Computed values

zinc(II) selenide [P6₃mc, hexagonal], with the lattice vectors of ZnS by DFT (PBE) (remark: without LO-TO splitting) -> ω_max(Γ) 277 1/cm [lab value: unstrained ZnSe (zinc blende, F-43m): highest zone-centre phonon 205 cm⁻¹ (powder, 300 K, Raman scattering)]
InAl₂Bi₃ [P3m1, trigonal] by DFT (PBEsol) (remark: without LO-TO splitting) -> ω_max(Γ) 284 1/cm
Ga₄TeSeS₂ [P3m1, trigonal], ε_biax = +1.5% in the (0001) plane, all other strains zero by rVV10 (remark: without LO-TO splitting) -> ω_max(Γ) 291 1/cm
carbon [R3̄m, rhombohedral] by r²SCAN+rVV10 (remark: without LO-TO splitting) -> ω_max(Γ) 1613 1/cm [lab value: C (diamond, Fd-3m): highest zone-centre phonon 1332 cm⁻¹ (single crystal, T2g, Raman)]
D022 tantalum trialuminide, -1% [001] uniaxial strain by EAM (force field) (remark: without LO-TO splitting) -> ω_max(Γ) 275 1/cm
YAg₂P₂ [I4/mmm, tetragonal] by vdW-DF (remark: without LO-TO splitting) -> ω_max(Γ) 259 1/cm
strontium tin oxide [Imma, orthorhombic], biaxial ε_∥ = -1.5%, (001) plane by DFT (PBEsol) (remark: without LO-TO splitting) -> ω_max(Γ) 749 1/cm
MoSeTe [P-6m2], -4.5% biaxial strain in the (0001) plane by PET-OMat-S+D3(BJ) (machine-learned potential) (remark: without LO-TO splitting) -> ω_max(Γ) 350 1/cm
zinc-blende SiGe [F-43m], +2.4% biaxial strain in the (110) plane by PET-OMAD-S (machine-learned potential) (remark: without LO-TO splitting) -> ω_max(Γ) 393 1/cm [lab value: Si0.5Ge0.5 (diamond-type random alloy, Fd-3m): highest zone-centre phonon 490 cm⁻¹ (film, 300 K, Raman scattering)]
CaZn₃Te₄ [Amm2, orthorhombic] by MACE-MPA-0 (machine-learned potential) (remark: without LO-TO splitting) -> ω_max(Γ) 215 1/cm
tungsten mononitride [P6₃mc, hexagonal] by DFT (PBEsol) (remark: without LO-TO splitting) -> ω_max(Γ) 730 1/cm
In₃PAs₂ [I4̄m2, tetragonal] by DFT-LDA (remark: without LO-TO splitting) -> ω_max(Γ) 305 1/cm
NiCuAl₂ [P4/mmm, tetragonal], biaxial ε_∥ = -4.5%, (110) plane by DFT (PBE) (remark: without LO-TO splitting) -> ω_max(Γ) 390 1/cm
niobium germanium carbide [P3m1, trigonal] by DFT-LDA (remark: without LO-TO splitting) -> ω_max(Γ) 634 1/cm
Mg₃Bi₂S₂Cl₈ [C2/m, monoclinic] by PET-OMAD-S+D3(BJ) (machine-learned potential) (remark: without LO-TO splitting) -> ω_max(Γ) 472 1/cm
ZrMoN2 [P-3m1] by SevenNet-l3i5 (machine-learned potential) (remark: without LO-TO splitting) -> ω_max(Γ) 408 1/cm
ordered Sc₀.₅Ga₀.₅N [P3m1, trigonal] by DFT (PBEsol) (remark: without LO-TO splitting) -> ω_max(Γ) 617 1/cm
HfNBr, sheet by DFT (PBE) (remark: without LO-TO splitting) -> ω_max(Γ) 665 1/cm
La₂FeAlO₆ [I4/m, tetragonal] by MACE-MPA-0 (machine-learned potential) (remark: without LO-TO splitting) -> ω_max(Γ) 584 1/cm
cubic cobalt monogermanide, at p = 6 GPa by PET-MAD-S 1.6 (machine-learned potential) (remark: without LO-TO splitting) -> ω_max(Γ) 313 1/cm
Sr₂ZnN₂ [I4/mmm, tetragonal] by PET-MAD-S 1.6 (machine-learned potential) (remark: without LO-TO splitting) -> ω_max(Γ) 679 1/cm
ordered Hg₀.₂₅Zn₀.₇₅S [P3m1, trigonal] by PET-OMat-S+D3(BJ) (machine-learned potential) (remark: without LO-TO splitting) -> ω_max(Γ) 345 1/cm
copper gallium disulfide [P3m1, trigonal] by PET-MAD-S 1.6 (machine-learned potential) (remark: without LO-TO splitting) -> ω_max(Γ) 398 1/cm [lab value: CuGaS2 (chalcopyrite, I-42d): highest zone-centre phonon 372 cm⁻¹ (Raman spectroscopy)]
1T-titanium(IV) selenide by optB88-vdW (remark: without LO-TO splitting) -> ω_max(Γ) 284 1/cm
trigonal Te [P3121] by PBE+D4 (remark: without LO-TO splitting) -> ω_max(Γ) 136 1/cm [lab value: highest zone-centre phonon 141.1 cm⁻¹ (hexagonal (trigonal) tellurium, Raman)]
Y2GaAl2N5 [R3m] by PET-OMAD-S (machine-learned potential) (remark: without LO-TO splitting) -> ω_max(Γ) 782 1/cm
CdSn2CuO4 [Imm2] by MACE-MPA-0 (machine-learned potential) (remark: doubtful: it relaxed to a cell whose proportions differ from the given one's by over 8%; without LO-TO splitting) -> ω_max(Γ) 469 1/cm
K₂LuCuI₆ [Fm3̄m, cubic] by PET-OMat-S (machine-learned potential) (remark: without LO-TO splitting) -> ω_max(Γ) 135 1/cm
4H-germanium, ε_biax = +3% in the (101̄0) plane, all other strains zero by Tersoff (force field) (remark: without LO-TO splitting) -> ω_max(Γ) 313 1/cm [lab value: unstrained Ge (diamond cubic, Fd-3m): highest zone-centre phonon 300.5 cm⁻¹ (300 K, micro-Raman spectroscopy)]
ZrRuN₂ [R3̄m, rhombohedral], biaxial ε_∥ = -2%, (0001) plane by DFT (PBE) (remark: without LO-TO splitting) -> ω_max(Γ) 598 1/cm
GaBSb₂ [R3m, rhombohedral] by SevenNet-0 (machine-learned potential) (remark: without LO-TO splitting) -> ω_max(Γ) 485 1/cm
PtSe2, sheet, +1% uniaxial strain in its plane, at right angles to a shortest lattice vector by GFN1-xTB (tight binding) (remark: without LO-TO splitting) -> ω_max(Γ) 218 1/cm